Computed values

1. AlAu2Ti2Tl [P-4m2, No. 115]: WC hole effective mass (harmonic mean over directions) 0.924 m_e
2. CoFe3Pt2 [P2/m, No. 10], under biaxial strain of -2.4% in the (010) plane: PBEsol+SOC net spin moment 1.78 μB/atom
3. PdTa [P4/nmm, No. 129], +2% strain applied along the [100] axis: GGA-PBEsol electronic density of states near the Fermi level (within about 0.2 eV) 0.573 states/eV per atom, average electron speed at the Fermi level 4.327 10⁵ m/s, total energy per atom referenced to zero strain 2.217 meV/atom, stress along the uniaxial loading direction (positive for tension) 1.990 GPa
4. Au4HfScSi2 [Amm2, No. 38], under biaxial strain of -2.4% in the (001) plane: r²SCAN longest Si–neighbour distance in the first coordination sphere 2.994 angstrom, εzz (z normal to the (001) plane) 2.616 %
5. Be3Pb3S2Se4 [Cm, No. 8], -1.5% strain applied along the [010] axis: PET-OMAD-S (machine-learned potential) volume 24.0 A^3/atom
6. HfSe2SnTe2 [C2/m, No. 12]: rev-vdW-DF2 formation energy -0.63 eV atom⁻¹
7. Ag2Cu2Zn [R-3m, No. 166]: r2SCAN+rVV10 electronic density of states near the Fermi level (within about 0.2 eV) 0.267 states/eV per atom
8. V2Pt2Se5Te3 [P3m1], on the lattice of Ta2Pt2Se5Te3: rVV10 spin polarisation in the vicinity of the Fermi level 61.53 %, maximum site-projected spin moment 1.494 μB
9. Au2FeGa [Fm-3m, No. 225]: GGA-PBEsol (remark: not the ground state; without LO-TO splitting) highest Γ-point phonon frequency 154 cm-1
10. Fe2RuV [P4/mmm, No. 123]: vdW-DF-cx calculated band gap 0.00 eV
11. SbScY [I4/mmm, No. 139]: r²SCAN formation energy -0.99 eV atom⁻¹
12. As2CaMn [I4/mmm, No. 139], at 1.5 gigapascals: GGA-PBEsol unit-cell parameter a 3.852 angstrom, unit-cell parameter c 20.45 angstrom, calculated density 5.360 g/cm³, nearest-neighbor distance averaged over all atoms 2.651 angstrom, mean distance d_avg of the 8 nearest atoms from the Ca site 3.014 angstrom
13. Pd4InGa5 [Cm], +2.25% shear strain between [010] and [100]: AM05 electronic density of states near the Fermi level (within about 0.2 eV) 0.294 states/eV per atom
14. Zr2WTi2C5 [R-3m], at 8 GPa: GGA-PBEsol volume 10.7 A^3/atom
15. LuHOSe [P21/m]: r²SCAN unit-cell parameter a 5.602 angstrom, b lattice parameter 3.929 angstrom, unit-cell parameter c 6.337 angstrom, calculated density 7.073 g/cm³, nearest-neighbor distance averaged over all atoms 1.748 angstrom, β (conventional cell) 114.2 degrees
16. Br6C18 [Fdd2, No. 43], at 3 gigapascals: SevenNet-l3i5+D3(BJ) (machine-learned potential) volume 16.2 A^3/atom [measured: Br6C18 (Fdd2) at ambient pressure: volume 19.28 Å³/atom (150 K, diffraction)]